Q: What does r²SCAN give for Sr2CoFeO6 (strontium cobalt iron oxide) [I4/mmm]?
A: The total magnetic moment per atom is 0.6 μ_B/atom.
In experiments on SrFe0.5Co0.5O3 (alloy, Pm-3m), the saturation moment per atom is 0.6 μB.

Task: estimate the r²SCAN result for Sr2GdOsO6 (strontium gadolinium osmium oxide) [C2/m].
Answer: density 7.28 g/cm^3, energy above the convex hull of competing phases 6 meV/atom and cohesion energy 5.97 eV atom⁻¹

Q: What does r²SCAN give for beryllium [Pnma]?
A: The volume is 8 Å^3/atom.
Experiment gives Be (P63/mmc) a volume of 8.11 Å³/atom (diffraction).

Task: estimate the PBE result for Ta4Fe5Si3 (tantalum iron silicide) [Amm2] (non-spin-polarized).
Answer: E_form -0.5 eV atom⁻¹

Task: estimate the r²SCANh result for KLiSiF6 [P312].
Answer: theoretical Eg^dir 9.54 eV, density 2.58 g/cm^3 and energy above the convex hull of competing phases 8 meV/atom

Q: What does rev-vdW-DF2 give for SiS2 [P41212]?
A: The total magnetic moment per atom is 0.0 μ_B/atom.

Task: estimate the HSE06 result for YBi2O4Cl [P4/mmm].
Answer: volume 17 Å^3/atom
Measurements on YBi2O4Cl (P4/mmm) find a volume of 16.46 Å³/atom (diffraction).

Task: estimate the HSE06 result for IrSBr [Pmmn].
Answer: theoretical band gap Eg 1.1 eV

Q: What does PBE+U give for SrCoF4 (strontium cobalt fluoride) [C2/c]?
A: The highest magnetic moment on any atom is 2.58 μB, the Js is 0.00 T and the energy by which FM order is favored over the best competing order is -2 meV per magnetic atom.

Q: What does PBE give for NaB2F7 [Cmcm]?
A: The E_form is -2.9 eV atom⁻¹.

Task: estimate the r²SCAN result for NaCoS2 (sodium cobalt sulfide) [I-42d].
Answer: density 3.09 g/cm^3, energy above the convex hull of competing phases 127 meV/atom, cohesion energy 3.64 eV atom⁻¹ and N(EF) 0.08 per eV per atom

Q: What does r²SCAN+rVV10 give for NaScSe2 (sodium scandium selenide) [R-3m]?
A: The density is 4.15 g/cm^3, the energy above the convex hull of competing phases is -143 meV/atom and the cohesion energy is 4.54 eV atom⁻¹.

Q: What does PBE give for NaCu3HfS4 (sodium copper hafnium sulfide) [P-43m]?
A: The E_form is -0.8 eV atom⁻¹.

Task: estimate the r²SCAN+rVV10 result for CuCl2 [Cc].
Answer: highest magnetic moment on any atom 0.57 μB, Js 0.00 T and energy by which FM order is favored over the best competing order -3 meV per magnetic atom
When CuCl2 (monoclinic layered, C2/m) is measured, the ordered moment is 0.5 μB (for Cu, 2 K, neutron powder diffraction).

Task: estimate the PBEsol result for CeAsS [P4/nmm].
Answer: E_form -1.6 eV atom⁻¹

Q: What does r²SCAN give for ThVS3 (thorium vanadium sulfide) [Pnma]?
A: The volume is 20 Å^3/atom.

Q: What does optB86b-vdW give for LiAuI4 [P21/c]?
A: The density is 5.69 g/cm^3 and the energy above the convex hull of competing phases is 35 meV/atom.

Task: estimate the the learned potential PET-OMATPES, at its own relaxed structure and not DFT's result for V4NiSb4 (vanadium nickel antimonide) [P6_3/mmc].
Answer: mean atomic volume of the MLFF-optimized structure 19.77 Å^3/atom, formation energy from a machine learning potential at its own optimized geometries -0.176 eV atom⁻¹ and MLIP energy above competing phases (MLIP-relaxed structures) 58 meV/atom

Q: What does r²SCAN+rVV10 give for intermetallic PtZn [I4/mmm] (non-spin-polarized)?
A: The volume is 16 Å^3/atom.
In experiments on PtZn (P4/mmm), the volume is 14.40 Å³/atom (diffraction).

Q: What does PBEsol+DMFT at 600 K give for double perovskite barium nickel tungstate?
A: The magnetic-ion contribution to the states at the poorer edge of that gap is 0.0 %.

Task: estimate the r²SCAN result for Li2Ag4O3 (lithium silver oxide) [C2/m].
Answer: density 6.82 g/cm^3, energy above the convex hull of competing phases 27 meV/atom and cohesion energy 3.36 eV atom⁻¹

Task: estimate the r²SCAN result for intermetallic YPtIn2 [Cmcm].
Answer: density 9.70 g/cm^3, energy above the convex hull of competing phases -5 meV/atom, cohesion energy 4.54 eV atom⁻¹ and N(EF) 0.36 per eV per atom

Q: What does HSE06 give for La2PtO2 (lanthanum platinum oxide) [P-3m1]?
A: The theoretical band gap Eg is 2.0 eV.

Task: estimate the r²SCAN result for lutetium oxyhydroxide [Pnma].
Answer: density 9.31 g/cm^3, energy above the convex hull of competing phases 154 meV/atom and cohesion energy 5.77 eV atom⁻¹

Task: estimate the PBE result for Tl3AsS4 [I-43m].
Answer: E_form -0.3 eV atom⁻¹

Q: What does r²SCAN+rVV10 give for Na2Pb2Fe5O11 (sodium lead iron oxide) [P1]?
A: The E_form is -1.5 eV atom⁻¹.

Task: estimate the r²SCAN+rVV10 result for Ba2Sr2As2Te [R-3m].
Answer: volume 38 Å^3/atom

Q: What does r²SCAN give for intermetallic MgPtGa [F-43m]?
A: The volume is 18 Å^3/atom.

Task: estimate the r²SCAN result for intermetallic Y4MgCu2Bi [I4/mcm] (element: F).
Answer: absolute value of the volume change per inserted fluorine atom 5.0 Å3

Task: estimate the PBE result for ZrVF6 (zirconium vanadium fluoride) [Fm-3m].
Answer: bulk modulus B0 77 GPa

Q: What does r²SCAN give for intermetallic TiAg [P4/nmm]?
A: The density is 7.48 g/cm^3, the energy above the convex hull of competing phases is 68 meV/atom, the cohesion energy is 3.76 eV atom⁻¹ and the N(EF) is 0.70 per eV per atom.

Q: What does r²SCAN+rVV10 give for LaIrSe2S [Pnma]?
A: The E_form is -1.4 eV atom⁻¹.